DFT results

Formula & Symmetry & System & Theory & Remark & Result & measured \\
\hline
AlRu$_{3}$ & Fm$\bar{3}$m & on the lattice of Cu3Al & PBEsol & - & computed band gap 0.00 eV & - \\
gallium-I & - & at 5 GPa & PBE & doubtful & mean Fermi velocity 7.949 10⁵ m/s & - \\
C$_{3}$NbTa$_{2}$ & I4/mmm & - & r2SCAN & - & energy of formation -0.73 eV per atom & - \\
NaCl-type rubidium iodide & - & - & PBEsol & - & volume 48.5 Å³ per atom & volume 49.47 Å³/atom (diffraction) \\
B2 MoTa & - & on the lattice of WMo & PBEsol & - & electron-phonon coupling constant λ 0.244; electrons' mean free path at 300 K 19.29 nm & - \\
α-GeTe & R3m & -3% biaxial strain in the (0001) plane & PET-OMAD-S (machine-learned potential) & - & volume 25.5 Å³ per atom & unstrained GeTe (Fm-3m): volume 27.27 Å³/atom (diffraction) \\
zinc selenide (ZnSe) & P6$_{3}$/mmc & - & PET-OMAD-S (machine-learned potential) & - & volume 18.5 Å³ per atom & ZnSe (F-43m): volume 22.55 Å³/atom (diffraction) \\
VFeSb & F-43m & at 2 GPa & r2SCAN & - & volume 15.7 Å³ per atom & - \\
wurtzite boron nitride & - & at 6 GPa & PBEsol & - & computed band gap 4.92 eV & BN (hexagonal (h-BN), P63/mmc) at ambient pressure: band gap 5.8 eV (reflection) \\
antifluorite lithium sulfide & - & - & PBEsol & - & computed band gap 3.21 eV & - \\
MoVC2 & R-3m & - & r2SCAN & - & resistivity times mean free path, ρλ (in the basal plane) 6.101 10⁻¹⁶ Ω m²; resistivity times mean free path, ρλ (along c) 6.149 10⁻¹⁶ Ω m² & - \\
Ruddlesden-Popper Ba2SnO4 & I4/mmm & -0.8% uniaxial strain along [001] & rigid-ion Morse (force field) & - & energy relative to the unstrained cell 0.521 meV/atom; uniaxial stress, positive in tension -1.287 GPa & - \\
BeS$_{2}$Zn & P3m1 & +2% uniaxial strain along [0001] & HSE06@PBE & - & computed smallest direct gap 4.248 eV & - \\
ordered Hf$_{0.5}$Zr$_{0.5}$N & R3m & - & rVV10 & - & volume 15.3 Å³ per atom & - \\
zinc-blende cadmium sulfide & F$\bar{4}$3m & at 2 GPa & GW (G0W0 from PBE) & - & computed band gap 2.02 eV & CdS (sphalerite, F-43m) at ambient pressure: band gap 2.4 eV \\
Li & Im-3m & +1.6% biaxial strain in the (001) plane, other dimensions held & PET-OMAD-S (machine-learned potential) & - & energy relative to the unstrained cell 0.832 meV/atom; mean in-plane stress, positive in tension 0.403 GPa & - \\